Calculated properties

In experiments on the (110) surface of ZnSe (F-43m), the electron affinity is 4.12 eV ((110) face, photoemission ionisation energy minus band gap).
Q: What does GGA-PBEsol give for the (110) surface plane of sphalerite zinc(II) selenide (10.0-Å-thick slab)?
A: The electron affinity is 3.9 eV.

Q: What does GGA-PBEsol give for the (001) surface plane of monoclinic nickel(II) tungstate (9.8-Å-thick slab)?
A: The electron affinity is 5.9 eV.

Q: What does HSE06@PBE give for the (001) surface plane of ordered Ge₀.₄Si₀.₆ (#12) (10.7 Å layer with hydrogen surface passivation)?
A: The electron affinity is 3.3 eV.

Q: What does rev-vdW-DF2 give for a freestanding sheet of SnSSe (#12) (2 ML)?
A: The electron affinity is 5.5 eV.